At the DFT (PBEsol) level, AgSbTe₂ in Cmmm (fixed AuSbTe₂ cell) shows a density of states within about 0.2 eV of the Fermi energy of 0.408 states/eV per atom, a Voigt–Reuss–Hill shear modulus of 22.01 GPa, a Hill-averaged Young's modulus of 59.72 GPa, a Poisson's ratio (Voigt–Reuss–Hill average) of 0.357, a longitudinal sound speed in the polycrystalline material of 3.582 km/s and a shear sound speed (polycrystalline) of 1.690 km/s. Experiment gives unstrained AgSbTe2 (alloy, Fm-3m) a longitudinal speed of sound of 2.758 km/s (97% dense, ultrasonic pulse-echo) and a transverse speed of sound of 1.629 km/s (97% dense, ultrasonic pulse-echo).
At the BEEF-vdW level, Ti2WAl2 in C2/m (at 15 GPa) shows a density of states within about 0.2 eV of the Fermi energy of 0.672 states/eV per atom.